DFT results

At the r2SCAN+rVV10 level, Tl4SnTe3 (space group I4/mcm) shows a calculated band gap of 0.21 eV.
At the DD-RSH-CAM with spin-orbit coupling level, α-PbO2-type SnO2 (space group Pbcn) shows a calculated band gap of 4.31 eV. When SnO2 (Pbcn) is measured, the band gap is 3.74 eV (film, optical transmission).
According to HSE06, WMoO4 (space group P21) has a calculated band gap of 0.00 eV.
At the G0W0 with spin-orbit coupling level, 3R-MoSe2 (space group R3m) shows a calculated band gap of 1.25 eV. In experiments on MoSe2 (3-layer polytype, R3m), the optical gap is 1.4 eV (nanostructure, 2 layers, 4 K, photoluminescence).
At the PBE0 level, SrAcGaTiO6 (space group P4/nmm) shows a calculated band gap of 5.68 eV.
At the HSE06 level, AcTaO4 (space group I41/a) shows a calculated band gap of 6.58 eV.
At the HSE06 level, cubic LuBi3O6 (space group Ia-3) shows a calculated band gap of 3.52 eV.
According to HSE06, tetragonal beryllium telluride (space group P42/mnm) has a calculated band gap of 2.63 eV. In the lab, BeTe (F-43m) shows a band gap of 2.8 eV (indirect).